Simulation summary

Crystal, Space group, Case, Functional, Remark, Result, lab value
TiCuZn, P4mm, -, SOGGA, -, E_form -0.1 eV atom⁻¹, -
CaRuO₄, I4₁/a, -1% biaxial strain in the (001) plane, r2SCAN, -, highest spin magnetic moment among all atomic sites 0.906 μ_B; elastic strain energy 1.492 meV/atom; mean in-plane stress σ_∥ (positive = tensile) -1.881 GPa, -
chalcopyrite magnesium silicon arsenide, -, -, HSE06, -, "calculated direct gap E_g,dir 1.839 eV", band gap = 1.83 eV
Ti₂Zr₃S₄Se₆, P3m1, -, rVV10, -, E_form -1.3 eV atom⁻¹, -
HfZr₂Ru₃Fe₃Si₃, Imm2, -, r²SCAN+rVV10, -, direction-averaged hole mass m_h (harmonic mean) 0.274 mₑ; enthalpy of mixing ΔH_mix from the F4̄3m end members ZrRuFeSi and HfRuFeSi -0.023 meV/atom, -
TaIrRhZn, I-4m2, -0.75% uniaxial strain along [001], PBEsol, -, lowest optical-branch frequency at the BZ center (negative for an imaginary mode) 135.4 1/cm, -
Pt3Au2, R-3m, +1.5% shear strain between [11-20] and [0001], r2SCAN, -, mean NN distance 2.803 Å; smallest first-neighbour distance of platinum 2.789 Å; maximum first-shell bond length around platinum 2.895 Å, -
Hg₄CdSe₂Te₃, Imm2, -, Stillinger-Weber (force field), -, Hill-averaged shear modulus G_H 17.11 GPa; Young's modulus (Voigt–Reuss–Hill average) 45.66 GPa; Poisson's ratio (Hill) 0.334; longitudinal sound velocity v_l (polycrystalline) 2.985 km s⁻¹; S-wave velocity of the polycrystalline material 1.491 km s⁻¹; Debye temperature Θ_D from the average sound velocity 157.8 K, -
Sc₂ZnHfO₆, R3, -, HSE06, -, "calculated direct gap E_g,dir 6.189 eV; direction-averaged hole mass m_h (harmonic mean) 1.811 mₑ", -
WInAl₂, I4/mmm, -, LDA, -, cell volume per atom 16 Å3/atom, -
BiSbS2F2, Pmn21, -, HSE06+D3(BJ), -, electron band mass 0.48 mₑ, -
TiW2Co, Imm2, -, WC, -, net magnetization 0.3 μ_B/atom, -
GaAl₃P₂Bi₂, R3m, -1.5% biaxial strain in the (0001) plane, SG4, -, cell volume per atom 25 Å3/atom, -
NbRhPtPd, I4̄m2, -, PBEsol, -, DOS near E_F (about ±0.2 eV) 0.663 states/eV per atom; average Fermi velocity 3.595 10⁵ m/s; Hill-averaged shear modulus G_H 115.6 GPa; Young's modulus (Voigt–Reuss–Hill average) 302.5 GPa; elastic constant C11 353.9 GPa; elastic constant C12 217.2 GPa, -
Zr₂TiN₃, Immm, -, PBEsol, -, cell volume per atom 11 Å3/atom, -
WSi2C3, Imm2, +0.75% uniaxial strain along [001], PBEsol, -, cell volume per atom 11 Å3/atom, -
MgTlO₆I, P312, at 12 GPa, M08-SO, -, calculated energy gap 5.6 eV, -
LaPtSi, Fdd2, -, r2SCAN, -, cell volume per atom 22 Å3/atom, -
Sn7Si9, R3m, -, PBEsol, -, E_form 0.2 eV atom⁻¹, -
K3H2Br, P-3m1, -, PBEsol, -, E_form -0.7 eV atom⁻¹, -
MnFe₂Al₃, P4/mmm, -, PET-OMat-S (machine-learned potential), -, E_form -0.3 eV atom⁻¹, -
Sc₃InAl₂N₆, P3̄m1, -, r2SCAN, without LO-TO splitting, highest Γ-point phonon frequency 737 1/cm, -
NbNi, P4/mmm, -, HSE06, -, cell volume per atom 14 Å3/atom, -
Ca₄NAsTe, Cmcm, -, PET-OMAD-S (machine-learned potential), -, bulk modulus K 51 GPa, -